Simulation summary

Within r2SCANh, CaSe in F-43m, cubic is found to have a calculated band-gap energy of 4.21 eV. As measured, CaSe (NaCl structure, Fm-3m) has a band gap of 3.85 eV (2 K, indirect, X-Gamma).

Within TM, A15 V3Ge ([001] axis strained by -1.5%, remaining dimensions unchanged) is found to have a calculated band-gap energy of 0.00 eV. In experiments on unstrained V3Ge (Pm-3n), the band gap is 0 eV (a metal, no gap).

InGa3AlN5 in R3m (+1.6% biaxial strain in the (0001) plane) was studied in DFT-PBEsol, where its calculated band-gap energy equals 0.77 eV.

Within DFT-r2SCAN, Rb2LiIrBr6 in P-3m1, trigonal is found to have a calculated band-gap energy of 1.98 eV.

Within DFT-HSE06, Pb4Cd2Se5Te in P-3m1, trigonal is found to have a calculated band-gap energy of 0.77 eV.

Within HSEsol, Mg2Zn2STe3 in Pmm2, orthorhombic (+3% uniaxial strain parallel to [100]) is found to have a calculated band-gap energy of 2.00 eV.

Within DFT-HSE06, In3NAs2 in P3m1, trigonal (at the lattice parameters of In3NP2) is found to have a calculated band-gap energy of 0.00 eV.

Zn3S2Se in Cmc2_1, orthorhombic was studied in DFT-HSE06, where its calculated band-gap energy equals 3.00 eV.

PtNiGe2Si2 in R-3m, rhombohedral (+2.4% uniaxial strain parallel to [0001]) was studied in HISS, where its calculated band-gap energy equals 0.00 eV.

Zn2OCl2 in P-3m1 was studied in rVV10, where its calculated band-gap energy equals 1.74 eV.

quaternary Heusler CrFeCoGa in F-43m, cubic was studied in SCAN, where its calculated band-gap energy equals 0.00 eV.

Within DFT-r2SCAN, BaSrScTaO6 in Cm, monoclinic is found to have a calculated band-gap energy of 3.80 eV.

hexagonal Be3N2 was studied in DFT-HSE06, where its calculated band-gap energy equals 4.69 eV. Experimentally, Be3N2 (Ia-3) has a band gap of 3.8 eV (film, ellipsometry).

Within HSEsol, NaHS in R3m, rhombohedral is found to have a calculated band-gap energy of 4.22 eV.

Within DFT-HSE06, NaAgLiSb in P6_3mc, hexagonal is found to have a calculated band-gap energy of 0.34 eV.

Na2HgTe2 in I4/mmm, tetragonal was studied in DFT-PBEsol, where its calculated band-gap energy equals 0.84 eV.

AlIrF6 in R-3 was studied in DFT-PBEsol, where its calculated band-gap energy equals 2.12 eV.

Li2AlH5 in P4/mmm was studied in DFT-HSE06, where its calculated band-gap energy equals 2.36 eV.

CaFeRuGe2 in I-4m2, tetragonal was studied in PBEsol+DMFT, where its calculated band-gap energy equals 0.00 eV.

Mg2HfGeSe6 in R3, rhombohedral was studied in HSE12s, where its calculated band-gap energy equals 0.68 eV.

Within DFT-HSE06, AuNO3 in R3c, rhombohedral (at the lattice parameters of AgNO3) (remark: doubtful: a control may not isolate what it is meant to, or may not be quite as described) is found to have a calculated band-gap energy of 2.15 eV.

AuPd4 in I4/mmm, tetragonal was studied in DFT (LDA), where its calculated band-gap energy equals 0.00 eV.

Within DD-RSH-CAM, Fr2Ag2TiTe4 in C222, orthorhombic is found to have a calculated band-gap energy of 2.22 eV.

C3IN in P21/m was studied in r2SCAN+D3(BJ), where its calculated band-gap energy equals 3.32 eV.